First-principles data

Within r2SCAN meta-GGA, the Sr-Au-Al compound SrAu2Al3 [P6/mmm] (remark: without LO-TO splitting) is found to have a highest phonon wavenumber at q = 0 (without LO–TO splitting) of 342 1/cm. Within r²SCAN+rVV10, PbCdSe2 (lead cadmium selenide) [R3m] (on the lattice of PbHgSe2) (remark: without LO-TO splitting) is found to have a highest phonon wavenumber at q = 0 (without LO–TO splitting) of 175 1/cm. the Y-Ir-In-Ga compound YIrInGa4 [P4/mmm] was studied in SevenNet-0 (machine-learned potential) (remark: without LO-TO splitting), where its highest phonon wavenumber at q = 0 (without LO–TO splitting) equals 202 1/cm. Within optPBE-vdW, NO2 [P-1] (at 2 GPa) (remark: without LO-TO splitting) is found to have a highest phonon wavenumber at q = 0 (without LO–TO splitting) of 1722 1/cm. Experiment gives NO2 (Im-3) at ambient pressure a highest zone-centre phonon of 1724 cm⁻¹ (Raman). CsScS2 [P63/mmc] (at 1.5 GPa) was studied in DFT (PBEsol) (remark: without LO-TO splitting), where its highest phonon wavenumber at q = 0 (without LO–TO splitting) equals 366 1/cm. ordered CoPt4Zn0.5Cd0.5 [I4/mmm] (at 15 GPa) was studied in MACE-MPA-0 (machine-learned potential) (remark: without LO-TO splitting), where its highest phonon wavenumber at q = 0 (without LO–TO splitting) equals 244 1/cm. Within MACE-MPA-0 (machine-learned potential), stannite-type Cu2CdSnTe4 (remark: without LO-TO splitting) is found to have a highest phonon wavenumber at q = 0 (without LO–TO splitting) of 173 1/cm. In experiments on Cu2CdSnTe4 (I-42m), the highest zone-centre phonon is 196 cm⁻¹ (powder, Raman). Within PET-OMAD-S (machine-learned potential), the Au-Ag-In compound Au3Ag2In [P-6m2] (+0.75% shear strain between [11-20] and [0001]) (remark: without LO-TO splitting) is found to have a highest phonon wavenumber at q = 0 (without LO–TO splitting) of 161 1/cm. rhombohedral BaTiO3 (at 16 GPa) was studied in PET-OMAD-S (machine-learned potential) (remark: without LO-TO splitting), where its highest phonon wavenumber at q = 0 (without LO–TO splitting) equals 517 1/cm. In the lab, BaTiO3 (R3m) at ambient pressure shows a highest zone-centre phonon of 522 cm⁻¹ (single crystal, Raman scattering). Within PET-MAD-S 1.6 (machine-learned potential), ordered CsCdBr0.5Cl2.5 [Cm] (remark: without LO-TO splitting) is found to have a highest phonon wavenumber at q = 0 (without LO–TO splitting) of 236 1/cm. Within SevenNet-l3i5 (machine-learned potential), the Ta-Cr compound TaCr2 [Fd-3m] (remark: without LO-TO splitting) is found to have a highest phonon wavenumber at q = 0 (without LO–TO splitting) of 372 1/cm. MgCu2SiS4 [Pmn21] was studied in r2SCAN meta-GGA (remark: without LO-TO splitting), where its highest phonon wavenumber at q = 0 (without LO–TO splitting) equals 516 1/cm. the Zr-Ir-Pt compound ZrIr2Pt [P4/mmm] was studied in DFT-LDA (remark: without LO-TO splitting), where its highest phonon wavenumber at q = 0 (without LO–TO splitting) equals 217 1/cm. MoPtNi2 [I4/mmm] was studied in DFT (PBEsol) (remark: without LO-TO splitting), where its highest phonon wavenumber at q = 0 (without LO–TO splitting) equals 244 1/cm. NbPt3S8 (niobium platinum sulfide) [P-3m1] (on the lattice of NbSn3S8) was studied in rVV10 (remark: without LO-TO splitting), where its highest phonon wavenumber at q = 0 (without LO–TO splitting) equals 305 1/cm. ordered Cd0.875Hg0.125Se [P3m1] was studied in Stillinger-Weber (force field) (remark: without LO-TO splitting), where its highest phonon wavenumber at q = 0 (without LO–TO splitting) equals 259 1/cm.